Calculated properties

We ran GGA-PBE on TiTaO$_4$ (space group I-4m2, No. 119) (-1.5% uniaxial strain along [100]) and found that its unit cell dimension c is 9.966 Å, its density is 6.368 g cm⁻³, its mean nearest-neighbour (NN) spacing is 1.989 Å, its minimum distance from O to its nearest neighbors is 1.977 Å, its longest O–X distance (X = first-shell neighbor) is 2.128 Å and its avg. transverse strain ε$_T$ is 0.769 %.
When LaBiAl2O6 (space group P42/mcm) (+1% uniaxial strain along [100]) is calculated with GGA-PBEsol, the unit cell dimension c is 7.591 Å, the density is 7.661 g cm⁻³, the mean nearest-neighbour (NN) spacing is 2.016 Å, the minimum distance from Al to its nearest neighbors is 1.898 Å, the longest Al–X distance (X = first-shell neighbor) is 1.912 Å and the avg. transverse strain ε$_T$ is -0.228 %.
When NbRu$_3$O$_8$ (space group R-3, No. 148) (-2.4% uniaxial strain along [1-100]) is calculated with GGA-PBE, the unit cell dimension c is 8.618 Å, the density is 7.311 g cm⁻³, the mean nearest-neighbour (NN) spacing is 2.004 Å, the minimum distance from Nb to its nearest neighbors is 2.014 Å, the longest Nb–X distance (X = first-shell neighbor) is 2.041 Å and the avg. transverse strain ε$_T$ is 0.777 %.
When GaBNAs (space group P-6m2, No. 187) (at 1 GPa) is calculated with PBE+D3(BJ) (remark: doubtful), the unit cell dimension c is 6.868 Å.
We ran GGA-PBE on wurtzite magnesium telluride (space group P6$_3$mc, No. 186) (+3% biaxial strain in the (10-10) plane) and found that its unit cell dimension c is 7.724 Å, its density is 3.550 g cm⁻³, its mean nearest-neighbour (NN) spacing is 2.825 Å, its minimum distance from Te to its nearest neighbors is 2.825 Å, its longest Te–X distance (X = first-shell neighbor) is 2.870 Å and its strain perpendicular to the (10-10) plane is -2.834 %. When unstrained MgTe (wurtzite, P63mc) is measured, a = 4.53, c = 7.35 Å. When unstrained MgTe (β, wurtzite, P63mc) is measured, the density is 3.81 g/cm³.
When BaTiSi3O9 (space group P-6c2) (+1% biaxial strain in the (10-10) plane) is calculated with r²SCAN, the unit cell dimension c is 9.906 Å, the density is 3.606 g cm⁻³, the mean nearest-neighbour (NN) spacing is 1.727 Å, the minimum distance from Ba to its nearest neighbors is 2.776 Å, the longest Ba–X distance (X = first-shell neighbor) is 2.804 Å and the strain perpendicular to the (10-10) plane is -0.776 %. When unstrained BaTiSi3O9 (P-6c2) is measured, a = 6.641, c = 9.759 Å (diffraction). When unstrained BaTiSi3O9 (benitoite, P-6c2) is measured, the density is 3.7 g/cm³ (specific gravity).
We ran GGA-PBE on YAl$_4$N$_5$ (space group R-3m, No. 166) (+2% biaxial strain in the (10-10) plane) and found that its unit cell dimension c is 37.63 Å, its density is 4.456 g cm⁻³, its mean nearest-neighbour (NN) spacing is 2.086 Å, its minimum distance from Y to its nearest neighbors is 2.321 Å, its longest Y–X distance (X = first-shell neighbor) is 2.338 Å and its strain perpendicular to the (10-10) plane is -1.060 %.
We ran GGA-PBEsol on Fe$_2$PtPd (space group P4/mmm, No. 123) (-2% biaxial strain in the (100) plane) and found that its unit cell dimension c is 3.620 Å, its density is 13.14 g cm⁻³, its mean nearest-neighbour (NN) spacing is 2.594 Å, its minimum distance from Pt to its nearest neighbors is 2.594 Å, its longest Pt–X distance (X = first-shell neighbor) is 2.686 Å and its strain perpendicular to the (100) plane is 2.284 %.
When Li$_2$MnFeO$_4$ (space group P2, No. 3) (-0.75% uniaxial strain along [010]) is calculated with GGA-PBEsol (remark: doubtful), the unit cell dimension c is 4.119 Å and the longest Fe–X distance (X = first-shell neighbor) is 2.109 Å.
When YSeH (space group P-6m2, No. 187) (+2.4% uniaxial strain along [11-20]) is calculated with GGA-PBEsol, the unit cell dimension c is 3.832 Å, the density is 5.781 g cm⁻³, the mean nearest-neighbour (NN) spacing is 2.419 Å, the minimum distance from H to its nearest neighbors is 2.185 Å, the longest H–X distance (X = first-shell neighbor) is 2.219 Å and the avg. transverse strain ε$_T$ is -0.461 %. In the lab, unstrained YSeH (P-6m2) shows c = 3.888 Å.
When Ta$_5$P$_6$ (space group P6$_3$/mcm, No. 193) (+0.75% biaxial strain in the (10-10) plane) is calculated with GGA-PBEsol, the unit cell dimension c is 11.70 Å, the density is 9.996 g cm⁻³, the mean nearest-neighbour (NN) spacing is 2.488 Å, the minimum distance from Ta to its nearest neighbors is 2.486 Å, the longest Ta–X distance (X = first-shell neighbor) is 2.584 Å and the strain perpendicular to the (10-10) plane is -0.562 %.
When TiSi$_4$C$_5$ (space group R3m, No. 160) (+1.2% biaxial strain in the (11-20) plane) is calculated with GGA-PBE, the unit cell dimension c is 39.41 Å, the density is 3.256 g cm⁻³, the mean nearest-neighbour (NN) spacing is 1.921 Å, the minimum distance from Ti to its nearest neighbors is 2.000 Å, the longest Ti–X distance (X = first-shell neighbor) is 2.104 Å and the strain perpendicular to the (11-20) plane is -0.461 %.
When Co$_3$Ni$_4$Cu (space group P3m1, No. 156) (-2% biaxial strain in the (10-10) plane) is calculated with GGA-PBEsol, the unit cell dimension c is 15.77 Å, the density is 9.610 g cm⁻³, the mean nearest-neighbour (NN) spacing is 2.399 Å, the minimum distance from Cu to its nearest neighbors is 2.407 Å, the longest Cu–X distance (X = first-shell neighbor) is 2.487 Å and the strain perpendicular to the (10-10) plane is 1.681 %.
We ran GGA-PBEsol on CaTiO3 (space group P4mm) (remark: doubtful) and found that its unit cell dimension c is 4.004 Å.
When InGa2ScN4 (space group P-42m) (-1% uniaxial strain along [100]) is calculated with GGA-PBEsol, the unit cell dimension c is 4.813 Å, the density is 5.673 g cm⁻³, the mean nearest-neighbour (NN) spacing is 2.005 Å, the minimum distance from N to its nearest neighbors is 1.970 Å, the longest N–X distance (X = first-shell neighbor) is 2.140 Å and the avg. transverse strain ε$_T$ is 0.391 %.
When HfZrGe$_2$O$_8$ (space group I-4, No. 82) (-1% biaxial strain in the (100) plane) is calculated with GGA-PBE, the unit cell dimension c is 10.54 Å, the density is 7.106 g cm⁻³, the mean nearest-neighbour (NN) spacing is 1.858 Å, the minimum distance from Ge to its nearest neighbors is 1.799 Å, the longest Ge–X distance (X = first-shell neighbor) is 1.804 Å and the strain perpendicular to the (100) plane is 0.751 %.
We ran PBE+D3(BJ) on trigonal tellurium (-1% biaxial strain in the (10-10) plane) and found that its unit cell dimension c is 5.904 Å, its density is 6.735 g cm⁻³, its mean nearest-neighbour (NN) spacing is 2.905 Å, its minimum distance from Te to its nearest neighbors is 2.903 Å, its longest Te–X distance (X = first-shell neighbor) is 2.908 Å and its strain perpendicular to the (10-10) plane is 1.208 %. Measurements on unstrained Te (hexagonal-rhombohedral, metallic, P3121) find a density of 6.24 g/cm³. Measurements on unstrained Te (trigonal (A8), P3121) find a = 4.457, c = 5.927 Å.
We ran GGA-PBEsol on potassium yttrium tetrafluoride (KYF$_4$) (space group R-3m, No. 166) (-2.4% uniaxial strain along [11-20]) and found that its unit cell dimension c is 20.86 Å, its density is 3.637 g cm⁻³, its mean nearest-neighbour (NN) spacing is 2.277 Å, its minimum distance from Y to its nearest neighbors is 2.141 Å, its longest Y–X distance (X = first-shell neighbor) is 2.362 Å and its avg. transverse strain ε$_T$ is 0.770 %. In the lab, unstrained KYF4 (phase not stated) shows a density of 3.6 g/cm³.
We ran GGA-PBE on CoNiSi4 (space group R-3m) (-2.4% biaxial strain in the (11-20) plane) and found that its unit cell dimension c is 36.50 Å, its density is 5.045 g cm⁻³, its mean nearest-neighbour (NN) spacing is 2.264 Å, its minimum distance from Si to its nearest neighbors is 2.229 Å, its longest Si–X distance (X = first-shell neighbor) is 2.685 Å and its strain perpendicular to the (11-20) plane is 1.824 %.
We ran GGA-PBE on NaLiTaNbO$_6$ (space group R3, No. 146) (+1% uniaxial strain along [1-100]) and found that its unit cell dimension c is 13.91 Å, its density is 5.650 g cm⁻³, its mean nearest-neighbour (NN) spacing is 1.981 Å, its minimum distance from O to its nearest neighbors is 1.893 Å, its longest O–X distance (X = first-shell neighbor) is 2.344 Å and its avg. transverse strain ε$_T$ is -0.213 %.
We ran GGA-PBE on hcp copper (+1% uniaxial strain along [11-20]) and found that its unit cell dimension c is 4.188 Å, its density is 8.760 g cm⁻³, its mean nearest-neighbour (NN) spacing is 2.568 Å, its minimum distance from Cu to its nearest neighbors is 2.568 Å, its longest Cu–X distance (X = first-shell neighbor) is 2.597 Å and its avg. transverse strain ε$_T$ is -0.339 %. When unstrained Cu (fcc, Fm-3m) is measured, the density is 8.95 g/cm³ (293 K).
We ran PBE+D3(BJ) on BiSbTe$_3$ (space group R3m, No. 160) (-4.5% uniaxial strain along [11-20]) and found that its unit cell dimension c is 30.51 Å, its density is 7.429 g cm⁻³, its mean nearest-neighbour (NN) spacing is 3.040 Å, its minimum distance from Te to its nearest neighbors is 2.984 Å, its longest Te–X distance (X = first-shell neighbor) is 3.226 Å and its avg. transverse strain ε$_T$ is 1.439 %.
When In$_4$AlP$_5$ (space group R3m, No. 160) (+1.2% biaxial strain in the (10-10) plane) is calculated with GGA-PBE, the unit cell dimension c is 51.45 Å, the density is 4.152 g cm⁻³, the mean nearest-neighbour (NN) spacing is 2.521 Å, the minimum distance from P to its nearest neighbors is 2.391 Å, the longest P–X distance (X = first-shell neighbor) is 2.613 Å and the strain perpendicular to the (10-10) plane is -0.819 %.
When MgHgSe$_2$ (space group R3m, No. 160) (+2% biaxial strain in the (10-10) plane) is calculated with DFT-LDA, the unit cell dimension c is 20.90 Å, the density is 5.841 g cm⁻³, the mean nearest-neighbour (NN) spacing is 2.586 Å, the minimum distance from Hg to its nearest neighbors is 2.637 Å, the longest Hg–X distance (X = first-shell neighbor) is 2.649 Å and the strain perpendicular to the (10-10) plane is -2.222 %.
When Sc$_2$Ag$_5$Al (space group R-3m, No. 166) (-2% uniaxial strain along [11-20]) is calculated with GGA-PBE, the unit cell dimension c is 23.09 Å, the density is 7.426 g cm⁻³, the mean nearest-neighbour (NN) spacing is 2.834 Å, the minimum distance from Sc to its nearest neighbors is 2.838 Å, the longest Sc–X distance (X = first-shell neighbor) is 3.443 Å and the avg. transverse strain ε$_T$ is 0.922 %.
When ErZn$_5$ (space group P6/mmm, No. 191) (-1.5% uniaxial strain along [0001]) is calculated with GGA-PBE, the unit cell dimension c is 4.172 Å. Experimentally, unstrained ErZn5 (P6/mmm) has a = 5.388, c = 4.185 Å (diffraction).
When MnGaGe (space group P4/nmm, No. 129) (+1% biaxial strain in the (100) plane) is calculated with GGA-PBE, the unit cell dimension c is 5.932 Å, the density is 7.093 g cm⁻³, the mean nearest-neighbour (NN) spacing is 2.539 Å, the minimum distance from Ge to its nearest neighbors is 2.529 Å, the longest Ge–X distance (X = first-shell neighbor) is 2.793 Å and the strain perpendicular to the (100) plane is -0.830 %. Experiment gives unstrained MnGaGe (Cu2Sb type, P4/nmm) a = 3.963, c = 5.895 Å.
We ran GGA-PBEsol on RhCuAl$_4$ (space group I422, No. 97) (-2% uniaxial strain along [001]) and found that its unit cell dimension c is 4.891 Å.
We ran GGA-PBEsol on MnFeNi$_6$ (space group P4/mmm, No. 123) (+1% biaxial strain in the (100) plane) and found that its unit cell dimension c is 7.073 Å, its density is 8.890 g cm⁻³, its mean nearest-neighbour (NN) spacing is 2.459 Å, its minimum distance from Fe to its nearest neighbors is 2.453 Å, its longest Fe–X distance (X = first-shell neighbor) is 2.481 Å and its strain perpendicular to the (100) plane is -1.130 %.
We ran GGA-PBEsol on BaAg$_2$As$_2$ (space group I4/mmm, No. 139) (+4.5% uniaxial strain along [100]) and found that its unit cell dimension c is 10.88 Å, its density is 7.245 g cm⁻³, its mean nearest-neighbour (NN) spacing is 2.807 Å, its minimum distance from As to its nearest neighbors is 2.589 Å, its longest As–X distance (X = first-shell neighbor) is 2.741 Å and its avg. transverse strain ε$_T$ is -1.290 %. As measured, unstrained BaAg2As2 (I4/mmm) has a = 4.603, c = 10.867 Å (295 K, diffraction).
We ran rev-vdW-DF2 on B$_2$NSb (space group P-6m2, No. 187) (remark: doubtful) and found that its unit cell dimension c is 6.398 Å.
When Hg$_2$SeTe (space group R3m, No. 160) is calculated with GGA-PBE (remark: doubtful), the unit cell dimension c is 22.38 Å.